Computed values

crystal  symmetry  system  theory  remark  result  measured
hafnium vanadium tin antimonide Hf₁₀VSnSb₄  C2, No. 5  substitutional Bi impurity at the Sb site, site fraction 1/8  DFT (r2SCAN)  -  lattice constant a 12.38 Å; lattice constant b 11.03 Å; lattice constant c 5.611 Å; mean distance from the doped site to its 10 nearest neighbours 3.097 Å; change in volume per atom 0.512 %  -
IrNiGe2Si2  R-3m  Bi substituting for Ge, 1 in 8  DFT (r2SCAN)  -  lattice constant a 3.987 Å; lattice constant c 20.63 Å; mean distance from the doped site to its 4 nearest neighbours 2.631 Å; change in volume per atom 3.752 %  -
Pt-Au-Cu compound Pt₂AuCu₅  I4/mmm, No. 139  substitutional Co impurity at the Cu site (next to 8 Cu and 4 Pt), site fraction 1/20  DFT (r2SCAN)  -  lattice constant a 5.467 Å; lattice constant c 7.130 Å; mean distance from the doped site to its 12 nearest neighbours 2.668 Å; change in volume per atom 0.158 %  -
Fe-Al compound Fe₃Al  I4/mmm, No. 139  substitutional Pb impurity at the Al site, site fraction 1/8  DFT (PBEsol)  -  lattice constant a 3.959 Å; lattice constant c 11.91 Å; mean distance from the doped site to its 8 nearest neighbours 2.596 Å; change in volume per atom 3.054 %  -
BaAg2  Cmmm  Li substituting for Ag, 1 in 16  DFT (PBEsol)  -  lattice constant a 4.787 Å; lattice constant b 8.298 Å; lattice constant c 4.296 Å; mean distance from the doped site to its 3 nearest neighbours 2.714 Å; change in volume per atom 0.384 %  -
Y4ZnSe3  Pm-3m  -  DFT (r2SCAN)  -  lattice constant a 5.789 Å  -
Pu-Al compound PuAl₄  Imma, No. 74  -  DFT (PBEsol)  not the ground state  lattice constant a 4.393 Å; lattice constant b 6.095 Å; lattice constant c 13.69 Å; density 6.379 g/cm³; mean distance to the nearest neighbour 2.759 Å; shortest distance between two atoms 2.604 Å  density 6.02 g/cm³ (UAl4 type, X-ray)
delafossite YCuO₂  R3̄m, No. 166  substitutional Al impurity at the Cu site, site fraction 1/7  hybrid DFT (HSE06)  -  lattice constant a 3.540 Å; lattice constant c 16.91 Å; mean distance from the doped site to its 2 nearest neighbours 1.740 Å; change in volume per atom -0.086 %  -
zinc-blende CdS  -  substitutional Pd impurity at the Cd site, site fraction 1/16  DFT (r2SCAN)  -  lattice constant a 5.857 Å; mean distance from the doped site to its 4 nearest neighbours 2.425 Å; change in volume per atom -1.086 %  -
hexagonal La₂O₃  -  substitutional Se impurity at the O site (6-fold site), site fraction 1/18  hybrid DFT (HSE06)  -  lattice constant a 3.953 Å; lattice constant c 6.320 Å; mean distance from the doped site to its 6 nearest neighbours 2.952 Å; change in volume per atom 4.756 %  -
Sr2CuO2Br  R-3m  -  hybrid DFT (HSE06)  -  lattice constant a 4.028 Å; lattice constant c 28.67 Å; density 4.336 g/cm³; mean distance to the nearest neighbour 2.255 Å; shortest distance between two atoms 1.804 Å  a = 4.024, c = 28.511 Å (diffraction)
CdP2  Pna21  Ni substituting for Cd, 1 in 8  DFT (r2SCAN)  -  lattice constant a 9.611 Å; lattice constant b 5.385 Å; lattice constant c 5.181 Å; mean distance from the doped site to its 4 nearest neighbours 2.244 Å; change in volume per atom -4.531 %  -
lithium magnesium scandium telluride LiMg₂ScTe₄  Fmm2, No. 42  -  DFT (PBEsol)  doubtful: a label or description may not fit the structure that was computed  lattice constant a 9.084 Å; lattice constant b 9.087 Å  -
orthorhombic RuB₂  -  -  DFT (r2SCAN)  -  lattice constant a 2.870 Å; lattice constant b 4.646 Å; lattice constant c 4.040 Å  a = 2.865 Å (neutron powder diffraction, on the paper's own axes)
magnesium zinc oxide Mg₅Zn₃O₈  I4/mmm, No. 139  substitutional Al impurity at the Mg site (site 2 of 2), site fraction 1/10  DFT (r2SCAN)  -  lattice constant a 6.015 Å; lattice constant c 8.471 Å; mean distance from the doped site to its 6 nearest neighbours 1.954 Å; change in volume per atom 1.199 %  -
VSnSSe₃  Pm, No. 6  -  r²SCAN+D3(BJ)  -  lattice constant a 5.923 Å; lattice constant b 3.575 Å; lattice constant c 6.486 Å; density 5.303 g/cm³; mean distance to the nearest neighbour 2.494 Å; β of the conventional cell 90.16 °  -